Within r2SCAN+D3(BJ), an atomically thin sheet of Ag$_2$HfCl$_6$ (P$\bar{3}$1m) (2 layers thick) is found to have an electron affinity (EA) of 4.10 eV.
Within HSE06, ErPt (Pnma) is found to have a DOS within ~0.2 eV of E$_F$ of 0.473 states/eV per atom, a spin polarisation in the vicinity of the Fermi level of 6.43 % and a largest atomic spin magnetic moment of 3.038 Bohr magnetons. Measurements on ErPt (Pnma) find an ordered moment of 8.1 μB (polycrystal, for Er, 4.2 K, neutron diffraction).
Within r2SCAN+rVV10, vanadium on the mercury site (site 2 of 4) in ordered HgS$_{0.125}$Te$_{0.875}$ (Fmm2) (1-in-16 replacement) (remark: doubtful: the moment doesn't fit the electron count, so bands are partly filled on this k-mesh) is found to have a net spin magnetisation per cell of 2.833 Bohr magnetons and a largest atomic spin magnetic moment of 2.525 Bohr magnetons.
Within HSE06, a (110)-cut slab of CdSiSb$_2$ (film thickness ~9 Å, plane indexed on the ordered lattice, As replacing the outermost Sb atoms) is found to have an electron affinity (EA) of 4.28 eV.
Vanadium on the cadmium site in MgCdHgTe$_3$ (P$\bar{4}$m2) (1-in-4 replacement) was studied in r2SCAN0, where its calculated maximum gap around the Fermi energy equals 1.644 eV, its calculated energy gap between occupied and unoccupied states equals 1.644 eV, its net spin magnetisation per cell equals 3 Bohr magnetons and its largest atomic spin magnetic moment equals 2.638 Bohr magnetons.
Within TM, the (100) surface of Zr5Ni2 (C2/c) (7.6 Å film) (remark: doubtful: it includes the strain energy of another functional's geometry) is found to have a surface energy of 2.18 J/m^2.
A neutral copper-on-germanium antisite defect in Cu$_2$GeSTe$_2$ (Cm) (30-atom simulation cell) was studied in r2SCAN, where its average nearest-neighbor outward relaxation at the defect site equals -0.063 angstrom and its maximum atomic displacement in the host lattice equals 0.162 angstrom.
A (010) slab of ordered Mg$_{0.5}$Cd$_{0.5}$S (Pmmn) (7.9 Å thick) was studied in PBEsol, where its calculated E$_{gap}$ equals 1.12 eV.
Gallium on the titanium site (site 2 of 2) in n = 3 Ruddlesden–Popper Sr$_4$Ti$_3$O$_{10}$ (16.7% Ga substitution) was studied in PBEsol0 (remark: doubtful: the k-mesh, or the interpolation on it, may be too coarse), where its net spin magnetisation per cell equals 0.500 Bohr magnetons.
Within LDA, ZrCoGa2 (Cmcm) is found to have a DOS within ~0.2 eV of E$_F$ of 0.523 states/eV per atom.
Within r2SCAN, Pb3Sn2S2Te3 (Cm) (remark: doubtful: it includes the strain energy of another functional's geometry) is found to have an E$_{form}$ of -0.44 eV/atom.
Within PBEsol, the (10-10) surface of CsMnBr3 (P63/mmc) (13.1 Å film) (remark: not the ground state) is found to have an electron affinity (EA) of 3.45 eV.
Within HSE06, a neutral magnesium vacancy in MgIn$_2$Se$_4$ (P$\bar{4}$2m) (28-atom simulation cell) is found to have a calculated maximum gap around the Fermi energy of 1.379 eV, a calculated energy gap between occupied and unoccupied states of 1.379 eV, a net spin magnetisation per cell of 2 Bohr magnetons and a largest atomic spin magnetic moment of 0.359 Bohr magnetons.
Within HSE06, a (110) slab of Zr$_4$PdAu (P4/mmm) (9.3 Å thick) is found to have a work function φ of 3.65 eV.
Cd substituting for Zn (8-fold site) in Ca2Zn3Ga4Sn (C222) (1 in 9) was studied in r2SCAN+SOC, where its DOS within ~0.4 eV of E$_F$ equals 0.232 states/eV per atom.
MgFeRhPt (F$\bar{4}$3m) was studied in PET-OMat-S (machine-learned potential), where its E$_{form}$ equals -0.39 eV/atom.
A neutral nitrogen vacancy (site 1 of 2) in ZrNb$_4$VN$_6$ (R3) (48-atom simulation cell) was studied in PBEsol, where its DOS within ~0.4 eV of E$_F$ equals 0.365 states/eV per atom.
A (11$\bar{2}$0) slab of Al$_2$B$_2$P$_3$As (P3m1) (3.5 Å thick) was studied in HSE06, where its calculated minimum direct energy gap equals 1.971 eV.
Be substituting for Sn in α-Sn (Fd-3m) (1 in 32) was studied in SG4, where its DOS within ~0.4 eV of E$_F$ equals 0.285 states/eV per atom.
Within vdW-DF, zirconium on the titanium site in TiRh$_5$ (Cmmm) (1-in-6 replacement) (remark: doubtful: it includes the strain energy of another functional's geometry) is found to have a ΔE$_{sub}$ of -0.10 eV.
Within PET-MAD-S 1.6 (machine-learned potential), a (110) slab of Ti$_2$MoCu (P4/mmm) (8.9 Å thick) is found to have a surface energy of 2.35 J/m^2.
Within SCAN+rVV10, a sheet of MgSnO2 (Pmm2) (2 layers) is found to have a cleavage energy E$_{cl}$ of 0.37 J/m^2.
BaPbSn$_2$O$_6$ (P4/mmm) was studied in SevenNet-0 (machine-learned potential), where its volume equals 14.4 Å3/atom.
BaLaAu$_2$Sn$_2$ (P$\bar{3}$m1) was studied in HSE06, where its DOS within ~0.2 eV of E$_F$ equals 0.474 states/eV per atom.